Computed values

compound	space group	system	theory	remark	calculated band gap [eV]	experiment
AlSc5N6	No. 8	on the lattice of Ga5AlN6	DFT (LDA)	-	1.60	-
cubic SrHfO3	Pm-3m	at 5 GPa	DFT-PBEsol	-	3.73	SrHfO3 (cubic perovskite, Pm-3m) at ambient pressure: band gap 6.1 eV
In2PAs	P-4m2	-	DFT-HSE06	-	0.93	-
Pb2LiCsCl6	No. 123	at 3 GPa	revTPSS	-	2.22	-
MgSn2O3	-	sheet	HSE06@PBE	-	3.16	-
TaMoN2	P-6m2	at 6 GPa	RPBE	-	0.00	-
Bi2Sb4Te9	No. 164	-3% biaxial strain in the (0001) plane	DFT (LDA)	-	0.34	-
Sn2CoMn	No. 191	-	DFT-PBEsol	-	0.00	-
beta-Si3N4	-	+1% biaxial strain in the (0001) plane	HSE06@PBE	-	5.92	unstrained Si3N4 (amorphous): band gap 5.0 eV (298 K)
RuHfPb2O6	No. 123	at 9 GPa	DFT-PBE	-	0.00	-
wurtzite MgO	P63mc	-	mBJ	-	5.71	MgO (rock-salt, Fm-3m): band gap 7.8 eV (approximate)
Pd2W3Si4	No. 12	-	DFT-PBE	-	0.00	-
ReSTe	No. 160	at 2 GPa	DFT-PBE	-	0.00	-
ScSbSTe2	-	sheet	DFT-PBE	-	1.11	-
SnC	No. 156	-	revPBE	-	0.89	-
Al3GaO6	R-3	R-3 order with 50% unlike pairs	PBE0@PBE	-	7.46	Al3GaO6 (alloy, R-3c): band gap 7.88 eV (film, XPS energy-loss onset)
GaInPAs	No. 160	+2% biaxial strain in the (0001) plane, other dimensions held	HSE06@PBE	doubtful: a single step from semilocal orbitals may not be sound here	0.15	-
BiTlS2	No. 166	+1.5% biaxial strain in the (0001) plane	GW (G₀W₀@PBEsol)	-	0.78	unstrained BiTlS2 (R-3m): band gap 0.4 eV
Pb3SnS4	No. 221	-	DFT-HSE06	-	0.00	-
CsKClI	R3m	-	HSE06@PBE	-	4.71	-
InS	No. 225	on the lattice of InSe	revPBE+D3(BJ)	-	0.00	unstrained InS (β, orthorhombic, Pnnm): band gap 2.07 eV (indirect)
SnPbSb2	No. 160	-	PBE+D3	-	0.00	-
AlGa4BN6	No. 156	-	DFT-PBE	-	2.48	-
AlPS2Te2	No. 5	-	DFT-HSE06	-	1.05	-
cubic TiSrO3	-	+1.2% uniaxial strain along [111]	DFT-PBEsol	-	1.76	unstrained TiSrO3 (Pm-3m): band gap 3.2 eV (bulk)
alpha-Ta2C	No. 164	-	DFT-r2SCAN	-	0.00	band gap 0 eV (a metal, no gap)
ZnS	No. 156	-	mBJ	-	3.84	ZnS (phase not stated): band gap 3.6 eV (bulk)
Mo2S3Te	P3m1	-	HSE06@PBE	-	0.75	-
RbCsCl8	No. 7	+0.75% biaxial strain in the (100) plane	HSE06@PBE	-	3.86	-
Pb6SSe5	C2/m	at 2 GPa	DFT-PBE	-	0.32	-
AlGaNSb	No. 156	-	WC	-	0.00	-
W3Ge2Si4	No. 8	+0.75% biaxial strain in the (100) plane	DFT (LDA)	-	0.00	-